Simulation summary

## Cl₅KPb₂ [P2₁/c]
revPBE results
remark: without LO-TO splitting
highest zone-center phonon: 212 cm-1

## Cl₂CuO₂Sr₂ [I4/mmm]
HSE06 results
electronic permittivity: 3.70
experimental value: electronic permittivity = 3.8 (quoted experimental value)

## α-AlC₂Ti₃
HSE06 results
remark: without LO-TO splitting
highest zone-center phonon: 694 cm-1
experimental value: highest zone-centre phonon = 663 cm⁻¹ (by Raman scattering)

## defect chalcopyrite HgIn₂Te₄ [I4̄]
SCAN results
calculated least direct gap: 0.73 eV
experimental value: band gap = 0.86 eV (defect chalcopyrite, 298 K, structure assignment uncertain)

## rock-salt HfN [Fm3̄m]
LAK results
volume: 11.8 Å³/atom
experimental value: volume = 11.53 Å³/atom (diffraction)

## Heusler Co2FeGe [Fm-3m]
r2SCAN+rVV10 results
magnetic moment: 1.50 μB/atom
experimental value: saturation moment per atom = 1.385 μB (full-Heusler)

## Bi₄GeTe₇ [P3̄m1]
LAK results
formation energy: -0.12 eV/atom
experimental value: formation enthalpy = -191 kJ/mol (quantitative DTA)

## α-Fe2O3 [R-3c]
PET-OMat, Reuss's bound at 300 K, on a structure that the potential relaxed and DFT didn't results
bulk modulus: 179 GPa
experimental value: bulk modulus = 228 GPa (hematite, isothermal, pressure derivative assumed 4, XRD)

## rock-salt KBr [Fm-3m]
r2SCAN results
volume: 36.1 Å³/atom
experimental value: volume = 35.69 Å³/atom (diffraction)

## CCsNS [Pnma]
vdW-DF3-opt2 results
calculated band gap: 4.17 eV

## kesterite Cu₂GeSe₄Zn
BEEF-vdW results
volume: 23.2 Å³/atom
experimental value: Cu2GeSe4Zn (I-42m): volume = 21.73 Å³/atom (diffraction)

## chalcopyrite CuFeS₂
BEEF-vdW results
remark: without LO-TO splitting
highest zone-center phonon: 343 cm-1

## CdMoO₆Te [P4̄2₁m]
rev-vdW-DF2 results
lattice constant a: 5.299 Å
lattice constant c: 9.069 Å
experimental value: a = 5.284, c = 9.059 Å (powder X-ray diffraction)

## B20 ReSi
revPBE results
volume: 13.9 Å³/atom
experimental value: volume = 13.61 Å³/atom (diffraction)

## linnaeite (Co₃S₄)
r2SCANh results
remark: in its own antiferromagnetic order
magnetic moment: 0.00 μB/atom

## Mn2ZnAs2 [P-3m1]
B3LYP results
calculated least direct gap: 1.57 eV

## monoclinic CaO₅Si₂
LDA results
formation energy: -3.29 eV/atom
experimental value: CaO5Si2 (P-1): formation enthalpy = -2483 kJ/mol (by high-temperature oxide melt calorimetry)

## CeClO₄W [Pc]
BLYP results
calculated least direct gap: 0.11 eV

## Cs₂O₄S [Pnma]
r2SCAN results
volume: 20.3 Å³/atom
experimental value: volume = 20.00 Å³/atom (diffraction)

## CuMnO₂ [C2/m]
optB86b-vdW results
bulk modulus: 117 GPa
experimental value: bulk modulus = 116 GPa (monoclinic distorted delafossite, powder, synchrotron XRD in diamond anvil cell)

## spinel ZnGa2O4 [Fd-3m]
MS2 results
remark: without LO-TO splitting
highest zone-center phonon: 697 cm-1
experimental value: highest zone-centre phonon = 706 cm⁻¹ (powder, Raman)

## Bi4O3(BO3)2 [P21/c]
B3LYP results
calculated least direct gap: 4.41 eV
experimental value: band gap = 3.02 eV

## famatinite-type Cu₃SbSe₄, geometry optimized with r2SCAN
HISS results
calculated least direct gap: 0.28 eV
experimental value: band gap = 0.31 eV

## ISbSe [Pnma]
LDA results
formation energy: -0.32 eV/atom
experimental value: formation enthalpy = -77.31 kJ/mol (powder, 298 K, electromotive force)

## Bi2MnTe4 [R-3m]
revPBE results
remark: it relaxed far from the starting structure
formation energy: -0.23 eV/atom

## F₂S₃SnSr₂ [Pnma]
PBE+D3 results
calculated least direct gap: 2.03 eV

## Ag5IO6 [R-3c]
r2SCANh results
calculated least direct gap: 1.04 eV
experimental value: band gap = 1.4 eV (optical)

## CdCl2-type NiCl2 [R-3m]
PET-OMATPES (a learned potential that was trained on r2SCAN), at its own relaxed structure and not DFT's results
volume: 20.8 Å³/atom
experimental value: volume = 20.31 Å³/atom (diffraction)

## cubic O₂Th
vdW-DF3-opt2 results
isotropic shear modulus: 92.3 GPa
isotropic Young's modulus: 239 GPa
isotropic Poisson's ratio: 0.297
elastic constant C11: 360 GPa
elastic constant C12: 115 GPa
elastic constant C13: 115 GPa
experimental value: shear modulus = 100.6 GPa (ceramic, pore-free), Young's modulus = 241 GPa, Poisson's ratio = 0.28 (fluorite, 298 K), C11 = 367 GPa (fluorite, single crystal, 300 K, ultrasonic pulse-echo), C12 = 106 GPa (fluorite, single crystal, 300 K, ultrasonic pulse-echo)

## zinc-blende HgSe [F4̄3m]
rVV10 results
calculated band gap: 0.00 eV
experimental value: band gap = 0.0 eV (zero-gap material)

## rock-salt CTi
HSE06+D3 results
isotropic shear modulus: 225 GPa
isotropic Young's modulus: 538 GPa
isotropic Poisson's ratio: 0.197
elastic constant C11: 623 GPa
elastic constant C12: 133 GPa
elastic constant C13: 133 GPa
experimental value: shear modulus = 182 GPa (isotropic average of measured elastic constants), Young's modulus = 451 GPa (NaCl type, 298 K), Poisson's ratio = 0.19 (bulk value), C11 = 500 GPa (cubic, single crystal, 298 K), C12 = 113 GPa

## BaCuFSe [P4/nmm]
PBE results
formation energy: -2.03 eV/atom